Crystal; Space group; System; Functional; Remark; Result; measured
cubic TaNiSi; #216; (001)-plane biaxial strain: +1%; LDA; -; "density of states N(E) averaged over approximately E_F ± 0.2 eV 0.738 states/eV per atom; average v_F 3.833 10⁵ m/s; strain energy 2.784 meV atom⁻¹; average in-plane stress (tensile positive) 3.113 GPa"; -
MgGaAlSe2STe; P1; -; PBEsol+D3; -; mixing energy relative to MgGaAlSe₃Te and MgGaAlS₃Te in the P1 structure 1.085 meV atom⁻¹; -
rhombohedral RbNa₂YCl₆; #146; -; LDA; -; CBM effective mass 4.00 m_e; -
tetragonal BaMgZn; #129; fixed BaMgAu cell; HSE06; doubtful: the average over energy may be far from the value at the Fermi level itself, and can even change the other way; density of states N(E) averaged over approximately E_F ± 0.2 eV 0.563 states/eV per atom; -
tetragonal SrHgF₄; #123; (1+1) SL; Hartree-Fock; -; computed energy gap 13.86 eV; -
RhGe2; Fm-3m; -; WC; -; heat of formation -0.35 eV/atom; -
rhombohedral Mg₂Ni₃As; #166; -; PBEsol+SOC; -; density of states N(E) averaged over approximately E_F ± 0.2 eV 0.538 states/eV per atom; -
tetragonal BaHfN₂; #129; -; PBEsol; -; V/N 17.5 Å^3/atom; -
wurtzite zinc oxide; #186; (11-20)-plane biaxial strain: +1.6%; PBEsol; -; lowest optical-branch frequency at the BZ center (negative for an imaginary mode) 87.07 1/cm; -
trigonal Zn₂Cd₄SeTe₅; #156; (0001)-plane biaxial strain: -1.5%; PBEsol; without LO-TO splitting; highest phonon wavenumber at q = 0 (without LO–TO splitting) 218 1/cm; -
GeSiC; P3m1; at 3 GPa; HSE12s; -; computed energy gap 0.00 eV; -
CuPN2; I-42d; +2.4% uniaxial strain along [001], other dimensions held; r2SCAN; -; computed energy gap 2.23 eV; -
orthorhombic RhPdZnIn; #35; -; optPBE-vdW; -; computed energy gap 0.00 eV; -
monoclinic Ta₄Ge₃P; #5; -; LDA; doubtful: it includes the strain energy of another functional's geometry; mixing energy relative to TaGe and TaP in the I41md structure 3.029 meV atom⁻¹; -
tetragonal CuAuSn; #139; (001)-plane biaxial strain: +1.5%; r2SCAN; -; lowest optical-branch frequency at the BZ center (negative for an imaginary mode) 14.12 1/cm; -
tetragonal Sn₃Se₂; #139; -; HISS; -; density of states N(E) averaged over approximately E_F ± 0.2 eV 0.288 states/eV per atom; -
tetragonal ordered InP₀.₂₅As₀.₅Sb₀.₂₅; #115; -; PBEsol; -; lowest optical-branch frequency at the BZ center (negative for an imaginary mode) 36.40 1/cm; -
BaSr3S4; P4/mmm; at 2 GPa; r2SCAN0; -; V/N 27.9 Å^3/atom; -
CoNiB2; Amm2; at 8 GPa; BEEF-vdW; -; V/N 7.8 Å^3/atom; -
hexagonal KGeAs; #186; -; TASK; -; computed energy gap 1.30 eV; -
cubic TiFeCoSi; #216; fixed CrFeCoSi cell; PBEsol; -; total magnetic moment per atom 0.25 μ_B/atom; unstrained TiFeCoSi (F-43m): saturation moment per atom 0.3108 μB (magnetometry)
tetragonal Na₂CuNbS₄; #121; -; PET-OMat-S (machine-learned potential); -; "isotropic shear modulus μ (Hill approximation) 6.90 GPa; VRH Young's modulus 19.50 GPa; elastic constant C11 49.73 GPa; elastic constant C12 30.61 GPa; elastic constant C13 30.16 GPa; elastic constant C33 58.15 GPa"; -
SrNi2Si2; I4/mmm; -; MACE-MPA-0 (machine-learned potential); -; "isotropic shear modulus μ (Hill approximation) 46.58 GPa; VRH Young's modulus 112.6 GPa; elastic constant C11 161.7 GPa; elastic constant C12 17.46 GPa; elastic constant C13 41.49 GPa; elastic constant C33 77.83 GPa"; -
orthorhombic RaAlInTe₄; #23; -1.2% [100] uniaxial strain; PBEsol; -; "strain energy 0.741 meV atom⁻¹; uniaxial tensile stress (negative in compression) -0.541 GPa"; -
orthorhombic yttrium orthoaluminate; #74; -; HSE06; -; computed energy gap 6.06 eV; -
tetragonal LiSr₂AsO; #123; -; SevenNet-l3i5+D3(BJ) (machine-learned potential); -; bulk elastic modulus 52 GPa; -
orthorhombic Rb₂K₃NaO₂Te; #25; -; HSE06; -; computed energy gap 1.69 eV; -
trigonal CaRu₂O₆; #162; -; PBEsol+DMFT; -; "largest screened d-shell local moment in the paramagnetic phase 0.884 Bohr magnetons; instantaneous d-shell moment (maximum over sites) 1.895 Bohr magnetons"; -
hexagonal Mg₃Sc₃Rh₂; #189; -; PBEsol; -; "lowest optical-branch frequency at the BZ center (negative for an imaginary mode) 86.44 1/cm; ρ_ph(300 K) in the ab plane 37.63 μΩ cm; c-axis resistivity due to electron-phonon scattering at 300 K 38.32 μΩ cm; electron-phonon coupling parameter 0.501; electron MFP at 300 K 5.635 nm"; -
trigonal LaH₂I; #164; under +3.6% shear between [11-20] and [0001]; LDA; without LO-TO splitting; highest phonon wavenumber at q = 0 (without LO–TO splitting) 1071 1/cm; -
Sc2PN; P4/mmm; at 3 GPa; r2SCAN; -; relative volume change -2.178 %; -
tetragonal CaPdAlSi₂; #119; (100)-plane biaxial strain: +2.4%; optB88-vdW; -; "density of states N(E) averaged over approximately E_F ± 0.2 eV 0.225 states/eV per atom; strain energy 11.28 meV atom⁻¹; average in-plane stress (tensile positive) 4.158 GPa"; -